crystal  space group  case  measured  functional  remark  result
Mn3Ni5  No. 229  -  -  DFT (PBEsol)  doubtful  DOS within ~0.2 eV of E_F 0.861 states/eV per atom; degree of spin polarisation around E_F -48.46 %
ordered Ga0.5Al0.5Se0.75S0.25  No. 156  at 6 GPa  -  r2SCAN+D4  -  calculated E_g (direct) 2.418 eV
HfCo4Al8  No. 139  -  -  DFT (PBE)  -  largest atomic spin magnetic moment 0.000 μB
SnZnSi2O6  No. 15  -  -  SCAN  doubtful: it includes the strain energy of another functional's geometry  formation energy per atom -2.39 eV/atom
RuNiSi2  No. 123  -  -  DFT (PBEsol)  -  formation energy per atom -0.52 eV/atom
SiO2  Ima2  -  SiO2 (P3221): volume = 12.56 Å³/atom (298 K, diffraction)  PBE+D2  -  atomic volume 17.8 Å^3/atom
SnGeSeTe  R3m  +1% uniaxial strain along [0001]  -  MACE-MPA-0 (machine-learned potential)  -  lowest zone-center optical phonon frequency (negative if imaginary) 57.14 cm⁻¹
nitratine (NaNO3)  R-3c  -  -  GLLB-SC  -  effective mass of electrons 3.42 m_0